DFT results

[MACE-MPA-0 (machine-learned potential)] monoclinic CrFe3PtNi in Pm: bulk modulus B0 = 155 GPa
[PET-OMat-S (machine-learned potential)] La3Ru2Ga3 in C2/m: bulk modulus B0 = 62 GPa
[PET-OMat-S (machine-learned potential)] hexagonal MnPt3 in P63/mmc: bulk modulus B0 = 197 GPa
[DFT (PBEsol)] orthorhombic PbTe in Cmcm: bulk modulus B0 = 43 GPa [expt.: PbTe (Fm-3m): bulk modulus = 39.8 GPa]
[PET-OMat-S (machine-learned potential)] orthorhombic Pt3Co3Al2 in Pmmm: bulk modulus B0 = 176 GPa
[PET-OMat-S (machine-learned potential)] monoclinic NiTi2Te4 in C2/m: bulk modulus B0 = 63 GPa
[MACE-MPA-0 (machine-learned potential)] La4VP2Se in P2/m (remark: not the ground state): bulk modulus B0 = 60 GPa
[SevenNet-l3i5 (machine-learned potential)] hexagonal LuIrAl in P-62m (remark: doubtful: it relaxed to a cell whose proportions differ from the given one's by over 8%): bulk modulus B0 = 140 GPa
[SevenNet-l3i5 (machine-learned potential)] tetragonal Mn2Zr2CGe2 in I4/mmm: bulk modulus B0 = 105 GPa
[DFT (r2SCAN)] trigonal W2RuCo2Si4 in P3m1: bulk modulus B0 = 216 GPa
[DFT (r2SCAN)] rhombohedral MnZrF6 in R-3: bulk modulus B0 = 11 GPa
[PET-OMAD-S (machine-learned potential)] trigonal Cd4HgZnTe6 in P3m1: bulk modulus B0 = 41 GPa
[MACE-MPA-0 (machine-learned potential)] trigonal CoAuCuSn3 in P-3m1: bulk modulus B0 = 87 GPa
[DFT (PBEsol)] Cs6O2ClBr in Cmmm: bulk modulus B0 = 18 GPa
[r2SCAN+D3(BJ)] monoclinic AuPTe2 in Pm: bulk modulus B0 = 22 GPa
[PET-OMAD-S (machine-learned potential)] cubic LiTaOsSn in F-43m: bulk modulus B0 = 179 GPa
[MACE-MPA-0 (machine-learned potential)] AlB2-type MgB2 in P6/mmm: bulk modulus B0 = 160 GPa [expt.: bulk modulus = 142.5 GPa (ceramic, resonant ultrasound spectroscopy)]
[DFT (PBEsol)] Mg2Co2Si in P4/mbm, on the lattice of Mg2Co2Ge: bulk modulus B0 = 99 GPa
[rVV10] trigonal NbMo3S7Se in P3m1: bulk modulus B0 = 55 GPa
[DFT (PBEsol)] hexagonal Cr2N: bulk modulus B0 = 316 GPa [expt.: bulk modulus = 275 GPa (powder, synchrotron X-ray diffraction in a diamond anvil cell)]
[PBEsol+D3] tetragonal Al2CS in I-42d: bulk modulus B0 = 120 GPa
[PET-MAD-S 1.6 (machine-learned potential)] monoclinic AgAlGeS4 in C2: bulk modulus B0 = 39 GPa
[DFT (PBEsol)] monoclinic Au3Ag6In2 in C2/m: bulk modulus B0 = 122 GPa
[DFT (PBEsol)] tetragonal V7Co in I4/mmm: bulk modulus B0 = 211 GPa
[DFT (r2SCAN)] MnCu3Te4 in P-43m (remark: doubtful): bulk modulus B0 = 31 GPa
[DFT (PBEsol)] CrPd2Ag in P4/mmm: bulk modulus B0 = 161 GPa
[PET-OMat-S (machine-learned potential)] tetragonal FeAg9Zn2 in P4/mmm: bulk modulus B0 = 91 GPa
[DFT (PBEsol)] L12 NiPt3 in Pm-3m: bulk modulus B0 = 271 GPa
[SevenNet-0 (machine-learned potential)] monoclinic PtAgO2 in P2/m: bulk modulus B0 = 106 GPa
[hybrid DFT (HSE06)] orthorhombic RhInCu2 in Pmm2: bulk modulus B0 = 128 GPa
[DFT (PBEsol)] cubic CoPSe in P213, on the lattice of CoPS: bulk modulus B0 = 250 GPa
[PET-OMAD-S (machine-learned potential)] tetragonal Sc3ZrIr2Rh2 in P4mm: bulk modulus B0 = 154 GPa